## tetragonal yttrium scandium indium nitride Y2ScInN4 in I4/mmm
DFT (PBE) results
wavenumber of the lowest-lying optical phonon at the Brillouin zone centre (negative if imaginary): 94.68 cm-1

## trigonal Hg4S2SeTe in P3m1, lattice fixed to that of Cd4S2SeTe
DFT (PBEsol) results
mean nearest-neighbour (NN) spacing: 2.572 angstrom
average Hg-site bond length (4 nearest neighbors): 2.622 angstrom

## NaLiSc2Te4 in P4/mmm
AM05 results
E_f: -1.04 eV/atom

## trigonal S in P3221, -0.75% (0001) biaxial strain
r2SCAN+D3(BJ) results
wavenumber of the lowest-lying optical phonon at the Brillouin zone centre (negative if imaginary): 21.85 cm-1

## tetragonal TaSbSe5 in I4mm
r2SCAN meta-GGA results
D(E) averaged from about 0.2 eV below to about 0.2 eV above EF: 0.423 states/eV per atom

## LaInSc2O6 in R3
MACE-MPA-0 (machine-learned potential) results
wavenumber of the lowest-lying optical phonon at the Brillouin zone centre (negative if imaginary): 70.58 cm-1

## monoclinic tin platinum sulfide SnPtS4 in C2/m
PBE+D3(BJ) results
lattice constant a: 12.91 angstrom
cell parameter along the b axis: 3.607 angstrom
c-axis lattice parameter: 12.45 angstrom
D_calc: 5.869 g/cc
mean nearest-neighbour (NN) spacing: 2.446 angstrom
conventional unit-cell parameter β: 120.4 deg

## trigonal Ga4TeSe2S in P3m1, P3m1 configuration, 25% heteroatomic pairs
PBEsol+D3(BJ) results
volume per atom: 23.6 A^3/atom

## tetragonal lead zinc oxide PbZnO2 in P4mm
DFT-LDA results
calculated direct gap Eg,dir: 1.467 eV

## cubic perovskite KNbO3, +2.25% biaxial (001) strain at constant perpendicular cell length
GW (G₀W₀@PBEsol) results
calculated direct gap Eg,dir: 3.117 eV

## TiF2Cl2 in Cmmm, +0.5% biaxial strain in the (010) plane
rev-vdW-DF2 results
remark: doubtful
electron effective mass m*: 1.49 m₀

## cubic sodium potassium aluminum fluoride Na2KAlF6 in Fm-3m
DFT (PBE) results
volume per atom: 15.7 A^3/atom

## tetragonal lead aluminum tantalum oxide Pb2AlTaO6 in P4/mmm
DFT (PBEsol) results
remark: doubtful: it includes the strain energy of another functional's geometry
E_f: -2.44 eV/atom

## trigonal In2Ga2SSe3 in P3m1, -3% biaxial (0001) strain at constant perpendicular cell length
PBE+D3(BJ) results
mean nearest-neighbour (NN) spacing: 2.509 angstrom
smallest first-neighbour distance of sulfur: 2.391 angstrom
d_max from S to its first coordination shell: 2.391 angstrom

## HgInGaTe4 in C2
optB88-vdW results
volume per atom: 34.7 A^3/atom

## trigonal MgZn2SeTe2 in P3m1
DFT (PBE) results
wavenumber of the lowest-lying optical phonon at the Brillouin zone centre (negative if imaginary): 39.81 cm-1

## trigonal Zr4Sn2CN in P-3m1
DFT (PBE) results
remark: doubtful: it includes the strain energy of another functional's geometry
E_f: -0.98 eV/atom

## cubic intermetallic Li3Ga in Fm-3m
DFT-LDA results
D(E) averaged from about 0.2 eV below to about 0.2 eV above EF: 0.408 states/eV per atom
average electron speed at the Fermi level: 7.915 10⁵ m/s

## LaSbSc2O6 in R32, at 12 GPa
r2SCAN meta-GGA results
hole eff. mass (directional harmonic avg.): 1.133 m₀

## NiCuAl2 in P-6m2
EAM (force field) results
remark: doubtful: it relaxed to a cell whose proportions differ from the given one's by over 8%
Voigt–Reuss–Hill shear modulus: 23.28 GPa
Hill Young's modulus EH: 63.18 GPa
C11: 116.2 GPa
C12: 70.05 GPa
C13: 47.14 GPa
C33: 107.1 GPa

## tetragonal cesium potassium magnesium telluride CsKMgTe2 in P-4m2
PET-OMAD-S (machine-learned potential) results
C44: 5.88 GPa
Hill-averaged Poisson ratio: 0.341
longitudinal sound speed in the polycrystalline material: 2.879 km s⁻¹
polycrystalline transverse sound velocity: 1.415 km s⁻¹
Debye temperature from elastic wave velocities: 137.6 K

## TiWSi4 in F222
DFT (PBE) results
volume per atom: 13.9 A^3/atom

## monoclinic bismuth manganese gallium oxide Bi4MnGa7O18 in P2
PBE+U results
net spin moment: 0.13 Bohr magnetons per atom

## cubic HfO2 in Fm-3m
WC results
volume per atom: 10.7 A^3/atom
experiment: volume 11.15 Å³/atom (diffraction)

## Ti2NbVSi8 in C222
DFT (PBEsol) results
E_f: -0.65 eV/atom

## monoclinic Ti3CrCN3 in Cm, -1% axial strain in the [001] direction
r2SCAN meta-GGA results
net spin moment: 0.21 Bohr magnetons per atom

## ScInN2 in P3m1
r2SCAN meta-GGA results
remark: doubtful
hole eff. mass (directional harmonic avg.): 0.583 m₀

## cubic barium lanthanum niobium oxide Ba2LaNbO6 in Fm-3m
HSEsol results
calculated band gap: 4.39 eV

## Ruddlesden–Popper Na2La2Ti3O10, +4.5% (001) biaxial strain
DFT (PBEsol) results
volume per atom: 12.9 A^3/atom
experiment: unstrained Na2La2Ti3O10 (I4/mmm): volume 12.36 Å³/atom (diffraction)

## cubic rubidium telluride Rb2Te in Fm-3m
DFT-LDA results
D_calc: 3.496 g/cc
mean nearest-neighbour (NN) spacing: 3.584 angstrom
lattice constant a: 8.278 angstrom
average Rb-site bond length (4 nearest neighbors): 3.584 angstrom
experiment: a = 8.49 Å (powder); Rb2Te (phase not stated): density 3.62 g/cm³ (pycnometric)

## cubic intermetallic Nb3Sn in Pm-3m
rSCAN results
remark: doubtful
average electron speed at the Fermi level: 3.033 10⁵ m/s

## tetragonal calcium zirconium hafnium oxide Ca2ZrHfO6 in P4/mmm
SevenNet-l3i5 (machine-learned potential) results
C44: 62.12 GPa
Hill-averaged Poisson ratio: 0.277
longitudinal sound speed in the polycrystalline material: 7.268 km s⁻¹
polycrystalline transverse sound velocity: 4.036 km s⁻¹
Debye temperature from elastic wave velocities: 553.7 K